MoW3Se8 (Imm2, #44); PBE+D3(BJ); hole mass (harmonic mean over directions): 0.862 m_e
Ga4Mn (Im-3m, #229); DFT-LDA (remark: doubtful); density of states within about 0.4 eV of the Fermi level: 0.425 states/eV per atom
PtCoFe2 (Amm2, #38), +3% uniaxial strain parallel to [001]; MACE-MPA-0 (machine-learned potential); volume: 13.0 Å³ per atom
MnB2 (P6/mmm); MACE-MPA-0 (machine-learned potential) (remark: not the ground state); volume: 7.1 Å³ per atom [measured: volume 7.92 Å³/atom (diffraction)]
W3Ta2Ti (P2/m, #10), +2.4% biaxial strain parallel to (100); LAK; density of states within about 0.2 eV of the Fermi level: 0.895 states/eV per atom
cubic perovskite strontium zirconium oxide; HSE06@PBE; calculated band gap: 5.24 eV
GaIn3Te4, free-standing 2D crystal, in-plane εxx = εyy = +1.5%; BLYP; calculated band gap: 1.05 eV
SnHfS3Se (P3m1, #156), +1.2% uniaxial strain parallel to [1-100]; optB88-vdW; hole mass (harmonic mean over directions): 0.319 m_e
CuGaO2 (Cmmm); WC (remark: doubtful: it includes the strain energy of another functional's geometry); formation energy: -1.08 eV per atom
Pd2NCl (P-4m2); DFT (PBEsol); calculated band gap: 0.00 eV
MnGa2Si (Fm-3m, #225); DFT (PBEsol) (remark: not the ground state); volume: 15.2 Å³ per atom
NbCsSe3 (Pm-3m, #221); vdW-DF-cx; bulk modulus: 68 GPa
AlSc3Y2N6 (P3m1, #156), +1.5% biaxial strain parallel to (0001); DFT-LDA; energy relative to the unstrained cell: 7.066 meV/atom; mean in-plane stress, positive in tension: 6.621 GPa
ZnSO4 (anhydrous zinc sulfate) (F-43m, #216); HSE06 hybrid DFT; calculated band gap: 6.47 eV
GaAl4As5 (R3m); DFT-LDA; hole mass (harmonic mean over directions): 0.189 m_e
Sb2Se3, sheet; DFT (PBEsol); lattice constant a: 3.971 Å; lattice constant b: 9.952 Å; mean distance to the nearest neighbour: 2.692 Å; height between the outermost atoms: 6.021 Å; shortest distance from Sb to its first shell of neighbours: 2.618 Å; longest distance from Sb to its first shell of neighbours: 2.986 Å